{"formula": "CdInAlO4", "sg": "R3m", "xc": "SevenNet-l3i5 (machine-learned potential)", "cell volume per atom [Å³ per atom]": 12.7}
{"formula": "hexagonal SnMg7", "sg": "P-6m2", "xc": "vdW-DF-cx", "cell volume per atom [Å³ per atom]": 23.0}
{"formula": "tetragonal GaIn2Cu3Se6", "sg": "P-4m2", "xc": "DFT (PBEsol)", "cell volume per atom [Å³ per atom]": 23.3}
{"formula": "monoclinic SnCdI4", "sg": "C2/m", "xc": "DFT-LDA", "cell volume per atom [Å³ per atom]": 36.3}
{"formula": "hexagonal SnSiO4", "sg": "P63", "case": "-3% biaxial strain in the (0001) plane", "xc": "MACE-MPA-0 (machine-learned potential)", "cell volume per atom [Å³ per atom]": 18.8}
{"formula": "orthorhombic indium(I) bromide", "sg": "Cmcm", "case": "at 1.5 GPa", "xc": "PET-MAD-S 1.6 (machine-learned potential)", "cell volume per atom [Å³ per atom]": 30.1, "experiment": "InBr (Cmcm) at ambient pressure: volume 32.67 Å³/atom (diffraction)"}
{"formula": "rhombohedral NbZrC2", "sg": "R-3m", "xc": "r2SCAN+SOC", "cell volume per atom [Å³ per atom]": 12.1}
{"formula": "Ga3AlN4", "sg": "Cm", "case": "+1% biaxial strain in the (001) plane", "xc": "DFT (PBE)", "cell volume per atom [Å³ per atom]": 11.6}